Simulation summary

Crystal, Symmetry, Case, experimental value, Method, Remark, Result
YAl3N4, Pmc21, Be on Al's site, -, "r2SCAN, against HSE06's band edges", -, donor level below the CBM 2.69 eV; acceptor level above the VBM 1.40 eV; depth of the deepest CTL from the closest band edge 1.40 eV
As15Te2S16Br15, P1, (10-2) surface, -, r2SCAN+rVV10, may be polar, γ_surf 0.2 J/m2
Li2PbCd13Se16, #121, -, -, r2SCAN, -, magnetization M 0.0 μ_B/atom
K2NaGaAs2, #72, -, -, HSE06+D3, -, magnetization M 0.0 μ_B/atom
silicon carbide, #26, "ion: Cu, by: interstitial, directions: 1", -, "a search for hops corrected in HSE06 (with a learned potential, which alone relaxed some or all structures)", here with no correction for the supercell's size, HSE06 diffusion barrier for interstitial copper along the most favourable path 3.62 eV
V5Ge3, #193, -, -, r2SCAN, -, magnetization M 0.2 μ_B/atom
TlSr2RhNb2O9, #164, -, -, r2SCAN, -, magnetization M 0.0 μ_B/atom
Ca3GaO, #221, -, -, PBEsol, -, E_form -1.4 eV per atom
LuSc4RhPd3Cu, #129, -, -, r2SCAN, -, magnetization M 0.0 μ_B/atom
SrMg3Hf4O12, #146, -, -, r2SCAN, -, shear modulus 90 GPa; tensile modulus 230 GPa
PdGe7V16O48, P-1, -, -, r2SCAN+U, -, mean atomic volume 10 Å3/atom
Cs4TlPb2BiF12, #2, -, -, PBE0, -, mean atomic volume 23 Å3/atom
Ni10Cu8O, P-3m1, -, -, r2SCAN, -, mean atomic volume 11 Å3/atom
rock-salt lanthanum antimonide, #225, (100) face, -, r2SCAN+D4, -, E_vac − E_F 3.9 eV
CoNi3Pt2, #10, "(001) face, slab: large", -, RPBE, -, RPBE-calculated oxygen adsorption energy ΔE_O* 1.20 eV
ZnSnN2, P-4m2, -, -, "the study of doping limits (r2SCAN, against HSE06's band edges)", -, p-type Fermi-level pinning energy above the valence-band maximum 0.83 eV; n-type doping limit (E_CBM − E_F) -1.16 eV
Ba2ZnS3, #62, -, volume 26.74 Å³/atom (diffraction), r2SCAN, -, mean atomic volume 27 Å3/atom
Ag2Mg7SnTe10, #3, (123) face, -, r2SCAN+rVV10, may be polar, γ_surf 0.5 J/m2
MgZr3N4, #139, (100) face, -, r2SCAN, "on (100), with the saddle 0.53 eV below the gas", kinetic barrier to dissociative adsorption of H2O gas with the r2SCAN meta-GGA 0.00 eV
Mg3ZnSc8Se16, #160, -, -, r2SCAN+rVV10, -, K_0 66 GPa
Cs2Rb2PdTe2Cl2, Cmcm, (031) surface, -, r2SCAN+rVV10, -, γ_surf 0.4 J/m2
Rb4SiO4, I-4, no spin, -, r2SCAN, -, D_calc 3.84 g/cm3; E_coh 4.19 eV per atom
Na7O2(PO4), P21, -, -, r2SCAN, -, E_form -1.9 eV per atom
TmCuO2, R-3m, -, -, r2SCAN, -, D_calc 7.55 g/cm3; decomposition energy (negative if stable) 26 meV/atom